| Crystal | Symmetry | System | Theory | Remark | Result | experimental value |
|---|---|---|---|---|---|---|
| O₃ScY | Pnma, #62 | -3% uniaxial strain along [001], other dimensions held | HSE12s | - | theoretical band gap 6.81 eV | O3ScY (amorphous): band gap 6.0 eV (film) |
| Fe₃Ir₃Pd | Cmcm, #63 | at 6 GPa | TM | - | density of states within about 0.4 eV of the Fermi level 0.995 states/eV per atom; largest spin moment on one atom 2.693 μB | - |
| O₂Ru | P4₂/mnm, #136 | -1% biaxial strain in the (001) plane | r²SCAN | - | theoretical band gap 0.00 eV | unstrained O2Ru (rutile, P42/mnm): band gap 0 eV (metallic, no gap) |
| MgRuNi2C | P4/mmm | - | r²SCAN | - | elastic constant C33 495.7 GPa; elastic constant C44 94.69 GPa; Poisson's ratio (Hill average) 0.285; longitudinal speed of sound in a polycrystal 6.844 km/s; transverse speed of sound in a polycrystal 3.751 km/s; elastic Debye temperature 551.1 K | - |
| Co₃Mn₂Zn | P3̄m1, #164 | - | r²SCAN | - | density of states within about 0.4 eV of the Fermi level 0.907 states/eV per atom; spin polarisation near the Fermi level -25.17 %; largest spin moment on one atom 3.269 μB | - |
| C₈H₉NSe | P1̄, #2 | at 1 GPa | r2SCAN+D3(BJ) | - | lowest optical phonon at the zone centre (negative if imaginary) 57.13 cm⁻¹ | - |
| NbPt2S4Se2 | C2/m | at 1.5 GPa | r2SCAN+D3(BJ) | - | longest distance from Pt to its first shell of neighbours 2.550 Å; change in volume -3.607 % | - |
| K₂Li₂MoO₄ | C2/m, #12 | - | CHGNet 0.3.0 (machine-learned potential) | without LO-TO splitting | highest zone-center phonon frequency 549 cm-1 | - |
| Mg6MnAs2 | P-62m | - | PET-OMat-S (machine-learned potential) | - | shear modulus (Hill average) 26.25 GPa; Young's modulus (Hill average) 68.29 GPa; elastic constant C11 96.89 GPa; elastic constant C12 43.74 GPa; elastic constant C13 40.20 GPa; elastic constant C33 76.54 GPa | - |
| hexagonal FeGe | P6/mmm, #191 | +2.4% uniaxial strain along [11-20] | rMS-RPBEl | - | net magnetic moment 0.69 μB/atom | unstrained FeGe (cubic B20, P213): saturation moment per atom 0.5 μB |
| Hf₂IrSi₂ | C2/m, #12 | - | MACE-MPA-0 (machine-learned potential) | - | bulk modulus 171 GPa | - |
| Cd₄CeLa₃Pd₈ | R3̄m, #166 | - | PET-OMat-S (machine-learned potential) | - | volume 22.2 Å³/atom | - |